Within WC, RuRhAl2 (space group Pm, no. 6) is found to have a theoretical bandgap of 0.00 eV.

Within TASK, Al2S3 (space group R-3c) (+3% biaxial strain in the (0001) plane, other dimensions held) is found to have a theoretical bandgap of 3.75 eV. Experimentally, unstrained Al2S3 (α, P61) has a band gap of 4.1 eV (300 K).

Within r2SCAN, CuAl2-type AgIn2 ((001) plane strained biaxially by +0.8%) is found to have a theoretical bandgap of 0.00 eV. In experiments on unstrained AgIn2 (C16, I4/mcm), the band gap is 0 eV (a metal, no gap).

KInSe2 (space group P-4m2, no. 115) was studied in PBEsol, where its theoretical bandgap equals 0.77 eV. As measured, KInSe2 (C2/c) has a band gap of 2.71 eV (film, UV/visible spectroscopy).

WMoS2Se2 (space group Pm, no. 6) ((001) plane strained biaxially by +3%) was studied in GFN1-xTB (tight binding) (remark: doubtful: it relaxed to a cell whose proportions differ from the given one's by over 8%), where its theoretical bandgap equals 0.96 eV. As measured, WMoS2Se2 (alloy, P63/mmc) has an optical gap of 1.74 eV (nanostructure, UV-Vis absorbance).

InMnO3 (space group P63/mmc) (-0.8% biaxial strain in the (0001) plane) was studied in HSE06 (remark: not the ground state), where its theoretical bandgap equals 0.00 eV.

Within WC, Pd3AgCu2Sn2 (space group Pm, no. 6) ((001) plane strained biaxially by +0.8%) is found to have a theoretical bandgap of 0.00 eV.

Ga2S2Te (space group I41md, no. 109) was studied in WC, where its theoretical bandgap equals 1.88 eV.

YAlSe3 (space group Pm-3m, no. 221) (pressurized to 2.5 GPa) was studied in PBE, where its theoretical bandgap equals 0.00 eV.

WMoO6 (space group P4/mmm, no. 123) (pressurized to 15 GPa) was studied in LDA, where its theoretical bandgap equals 0.00 eV.

Nb3SnS8 (space group Imm2, no. 44) was studied in PBE+D3(BJ), where its theoretical bandgap equals 0.00 eV.

Within HSE06@PBE, BaZrO3 (space group I4/mcm, no. 140) (-1.5% [001] uniaxial strain, lateral dimensions fixed) is found to have a theoretical bandgap of 5.10 eV. In experiments on unstrained BaZrO3 (Pm-3m), the band gap is 5.02 eV (powder, diffuse reflectance).